formula	symmetry	case	observed	method	result
Rb4TeSSe4	Cm	+1.6% biaxial strain in the (100) plane	-	HSE06	lattice constant a 11.01 Å; lattice constant b 8.059 Å; lattice constant c 8.259 Å; density 3.708 g/cm³; mean distance to the nearest neighbour 2.810 Å; shortest distance from Te to its first shell of neighbours 2.541 Å
rhombohedral KRuO3	R-3, No. 148	(0001) in-plane biaxial strain of +1.5%	-	r2SCAN	lattice constant a 5.454 Å; lattice constant c 17.08 Å; density 4.262 g/cm³; mean distance to the nearest neighbour 2.102 Å; shortest distance from Ru to its first shell of neighbours 1.959 Å; longest distance from Ru to its first shell of neighbours 1.959 Å
C2H5F6N2Sb	P21/c	-	a = 7.729, b = 9.348, c = 10.175 Å (single crystal, 143 K, single-crystal X-ray diffraction, on the paper's own axes)	r2SCAN+D3(BJ)	lattice constant a 7.563 Å; lattice constant b 9.301 Å; lattice constant c 9.947 Å; density 2.810 g/cm³; mean distance to the nearest neighbour 1.433 Å; β of the conventional cell 98.44 °
Ge3Bi2Te6	R3m	+1.5% uniaxial strain along [11-20]	unstrained Ge3Bi2Te6 (R3m): density = 7.15 g/cm³ (directly measured density); unstrained Ge3Bi2Te6 (R3m): a = 4.273 Å (powder X-ray diffraction)	r2SCAN+rVV10	lattice constant a 4.242 Å; lattice constant c 64.34 Å; density 6.899 g/cm³; mean distance to the nearest neighbour 2.931 Å; shortest distance from Bi to its first shell of neighbours 3.035 Å; longest distance from Bi to its first shell of neighbours 3.254 Å
TiNbAl6	Cmme	at 2 GPa	-	r2SCAN	lattice constant a 5.382 Å; lattice constant b 8.528 Å; lattice constant c 10.76 Å; density 4.069 g/cm³; mean distance to the nearest neighbour 2.681 Å; shortest distance from Al to its first shell of neighbours 2.667 Å
SnSe	I4/m	-1.6% biaxial strain in the (001) plane	unstrained SnSe (orthorhombic, Pnma): density = 6.18 g/cm³	HSE06	lattice constant a 11.67 Å; lattice constant c 3.944 Å; density 4.888 g/cm³; mean distance to the nearest neighbour 2.705 Å; shortest distance from Se to its first shell of neighbours 2.705 Å; longest distance from Se to its first shell of neighbours 3.223 Å
rhombohedral Fe4CoIn2	R-3m, No. 166	+1.5% uniaxial strain parallel to [0001]	-	PBEsol	lattice constant a 4.190 Å; lattice constant c 18.58 Å; density 9.027 g/cm³; mean distance to the nearest neighbour 2.457 Å; shortest distance from Co to its first shell of neighbours 2.539 Å; longest distance from Co to its first shell of neighbours 2.610 Å
triclinic BaAg2SnSe3Te	P1, No. 1	(001) in-plane biaxial strain of -3%	-	r2SCAN	lattice constant a 6.534 Å; lattice constant b 6.560 Å; lattice constant c 6.904 Å; density 5.991 g/cm³; mean distance to the nearest neighbour 2.665 Å; shortest distance from Te to its first shell of neighbours 2.671 Å
hexagonal Zr6PdSe2	P-62m, No. 189	-	-	r2SCAN	lattice constant a 7.523 Å; lattice constant c 3.696 Å; density 7.439 g/cm³; mean distance to the nearest neighbour 2.791 Å; shortest distance from Pd to its first shell of neighbours 2.669 Å; longest distance from Pd to its first shell of neighbours 2.669 Å
orthorhombic K2PdF3Cl	Amm2, No. 38	-	-	HSE06	lattice constant a 3.657 Å; lattice constant b 9.734 Å; lattice constant c 8.158 Å; density 3.169 g/cm³; mean distance to the nearest neighbour 2.235 Å
trigonal In6N4PAs	P3m1, No. 156	at 2 GPa	-	r2SCAN	lattice constant a 3.715 Å; lattice constant c 18.69 Å; density 6.326 g/cm³; mean distance to the nearest neighbour 2.223 Å; shortest distance from N to its first shell of neighbours 2.143 Å; longest distance from N to its first shell of neighbours 2.231 Å
cubic ZrIn6	Fm-3m, No. 225	-	-	r2SCAN	lattice constant a 8.906 Å; density 7.336 g/cm³; mean distance to the nearest neighbour 3.149 Å
CdCr2SnO6	R3	-	-	PBEsol	lattice constant a 5.246 Å; lattice constant c 13.72 Å; density 6.567 g/cm³; mean distance to the nearest neighbour 1.993 Å
CaIn2Bi	P4/mmm	-	-	r2SCAN	lattice constant a 4.621 Å; lattice constant c 5.271 Å; density 7.064 g/cm³; mean distance to the nearest neighbour 3.267 Å
MgAgCl3	R-3	-	-	r2SCAN	lattice constant a 6.510 Å; lattice constant c 18.14 Å; density 3.570 g/cm³; mean distance to the nearest neighbour 2.521 Å; shortest distance from Ag to another atom 2.628 Å
LaYIr2Zn	Pmmn	at 6 GPa	-	r2SCAN	lattice constant a 5.816 Å; lattice constant b 8.306 Å; lattice constant c 8.301 Å; density 11.22 g/cm³; mean distance to the nearest neighbour 2.692 Å; shortest distance from Ir to its first shell of neighbours 2.519 Å